AgFeF5 in C2/c / HSE06 / computed minimum direct band gap: 3.01 eV
NaCuF4 in P21/c / HSE06 / computed minimum direct band gap: 3.79 eV / computed E<sub>g</sub> (with SOC): 3.71 eV
BaMo6S8 in R-3 / HSE06 / computed minimum direct band gap: 0.38 eV
FrIrTeO<sub>6</sub> in Imma / HSE06 / computed minimum direct band gap: 1.40 eV
strontium chromate in P2<sub>1</sub>/c / GW (G0W0@r²SCAN) / computed minimum direct band gap: 5.37 eV / renormalisation factor Z at the valence-band maximum: 0.74 / quasiparticle renormalization factor Z at the CBM: 0.75 / computed E<sub>g</sub> (with SOC): 5.32 eV / computed minimum direct band gap with spin-orbit coupling: 5.37 eV [measured: band gap 2.45 eV (monazite-type, optical absorption)]
C<sub>18</sub>H<sub>24</sub>N<sub>6</sub>O<sub>6</sub>S<sub>2</sub> in P-1 / HSE06 / computed minimum direct band gap: 3.81 eV / computed E<sub>g</sub> (with SOC): 3.81 eV
Rb<sub>2</sub>Ni<sub>3</sub>S<sub>4</sub> in P6<sub>3</sub>/mmc / HSE06 / computed minimum direct band gap: 2.57 eV / computed E<sub>g</sub> (with SOC): 2.29 eV
LaCu3Rh4O12 in Im-3 / HSE06 / computed minimum direct band gap: 1.29 eV / computed E<sub>g</sub> (with SOC): 1.21 eV / computed minimum direct band gap with spin-orbit coupling: 1.21 eV
Cs<sub>2</sub>PCl<sub>6</sub> in Fm-3m / r²SCAN+rVV10 / computed minimum direct band gap: 0.51 eV
Rb<sub>3</sub>Ca<sub>2</sub>Cl<sub>7</sub> in I4/mmm / r²SCAN+rVV10 / computed minimum direct band gap: 5.77 eV
TmYAg<sub>2</sub>Te<sub>4</sub> in Cmm2 / HSE06 (remark: 4f levels left out) / computed minimum direct band gap: 1.44 eV / computed E<sub>g</sub> (with SOC): 1.37 eV / computed minimum direct band gap with spin-orbit coupling: 1.39 eV
NaAmO<sub>2</sub> in I4<sub>1</sub>/amd / HSE06 / computed minimum direct band gap: 2.22 eV
Mn<sub>3</sub>S<sub>4</sub> in P-1 / HSE06 / computed minimum direct band gap: 0.73 eV
Pr2OSe2 in P21/c / HSE06 (remark: 4f levels left out) / computed minimum direct band gap: 2.95 eV
NaEuO2 in C2/c / HSE06 / computed minimum direct band gap: 3.12 eV
Na<sub>6</sub>CdBr<sub>6</sub>Cl<sub>2</sub> in Fm-3m / HSE06 / computed minimum direct band gap: 4.58 eV / computed E<sub>g</sub> (with SOC): 4.55 eV
Cs3LaF6 in C2/m / HSE06 / computed minimum direct band gap: 7.70 eV / computed E<sub>g</sub> (with SOC): 7.61 eV
C10H12AgN3O6 in P-1 / HSE06 / computed minimum direct band gap: 3.76 eV / computed E<sub>g</sub> (with SOC): 3.70 eV
C<sub>12</sub>H<sub>18</sub>CuN<sub>4</sub>O<sub>4</sub> in P2<sub>1</sub> / HSE06 / computed minimum direct band gap: 3.41 eV
Tl3La2UTe6 in C2/m / HSE06 / computed minimum direct band gap: 1.35 eV
YZn<sub>3</sub>Sb<sub>3</sub> in P6<sub>3</sub>/mmc / HSE06 / computed minimum direct band gap: 0.73 eV / computed E<sub>g</sub> (with SOC): 0.00 eV
BiO2 in C2/c / GW (G0W0@r²SCAN) / computed minimum direct band gap: 2.62 eV / renormalisation factor Z at the valence-band maximum: 0.74 / quasiparticle renormalization factor Z at the CBM: 0.77 / computed E<sub>g</sub> (with SOC): 2.52 eV / computed minimum direct band gap with spin-orbit coupling: 2.62 eV [measured: band gap 2.0 eV (powder), optical gap 2.0 eV (at an unstated temperature)]
CoGeF<sub>6</sub> in R-3 / GW (G0W0@r²SCAN) / computed minimum direct band gap: 6.62 eV / computed E<sub>g</sub> (with SOC): 6.59 eV / renormalisation factor Z at the valence-band maximum: 0.76 / quasiparticle renormalization factor Z at the CBM: 0.86
Pr2O2(CN2) in P-3m1 / HSE06 (remark: 4f levels left out) / computed minimum direct band gap: 4.92 eV
Cs<sub>2</sub>LiPuCl<sub>6</sub> in Fm-3m / HSE06 / computed minimum direct band gap: 3.73 eV
CeNpO2Te in I4mm / HSE06 / computed minimum direct band gap: 2.37 eV
Ba<sub>3</sub>Mn<sub>2</sub>Ge<sub>4</sub>O<sub>14</sub> in C2 / HSE06 / computed minimum direct band gap: 3.22 eV
Ba<sub>3</sub>Fe<sub>2</sub>PtO<sub>9</sub> in P6<sub>3</sub>mc / HSE06 / computed minimum direct band gap: 0.95 eV
Ca3CrN4 in Pbca / HSE06 / computed minimum direct band gap: 2.65 eV / computed E<sub>g</sub> (with SOC): 2.65 eV
γ-indium monoselenide in R3m / HSE06 / computed minimum direct band gap: 1.15 eV / computed E<sub>g</sub> (with SOC): 1.12 eV [measured: smallest direct gap 1.35 eV (rhombohedral), band gap 1.32 eV (rhombohedral, indirect)]
C<sub>12</sub>H<sub>11</sub>CdCl<sub>2</sub>N<sub>5</sub>O<sub>3</sub> in P-1 / HSE06 / computed minimum direct band gap: 3.22 eV / computed E<sub>g</sub> (with SOC): 3.22 eV
magnesium closo-dodecaborate in Cc / HSE06 / computed minimum direct band gap: 6.12 eV / computed E<sub>g</sub> (with SOC): 5.98 eV